Simulation summary

Q: What does optB88-vdW give for B1 ZnO?
A: The volume per atom is 10 Å^3/atom.
As measured, ZnO (P63mc) has a volume of 11.80 Å³/atom (diffraction).

Q: What does PBEsol give for orthorhombic WSnO4 (Cmmm)?
A: The volume per atom is 12 Å^3/atom.
Experiment gives WSnO4 (Pnna) a volume of 13.65 Å³/atom (diffraction).

Task: estimate the PBE result for Pb3Ti2O7 (I4/mmm).
Answer: volume per atom 14 Å^3/atom

Q: What does LDA give for hieratite (K2SiF6)?
A: The volume per atom is 13 Å^3/atom.
In the lab, it shows a volume of 14.99 Å³/atom (diffraction).

Q: What does PBE give for tetragonal TiNbO4 (I-4m2)?
A: The volume per atom is 13 Å^3/atom.

Q: What does PET-OMat-S (machine-learned potential) give for ilmenite-type MnGeO3 (R-3)?
A: The volume per atom is 11 Å^3/atom.
In experiments on MnGeO3 (Pbca), the volume is 12.07 Å³/atom (diffraction).

Task: estimate the PBEsol result for rhombohedral Mg2Ge2N3Cl3 (R3) (+2.4% biaxial strain in the (10-10) plane).
Answer: volume per atom 16 Å^3/atom

Q: What does PBE give for tetragonal InTe (I4/mcm) (at 4 GPa)?
A: The volume per atom is 29 Å^3/atom.
In the lab, InTe (Fm-3m) at ambient pressure shows a volume of 29.22 Å³/atom (diffraction).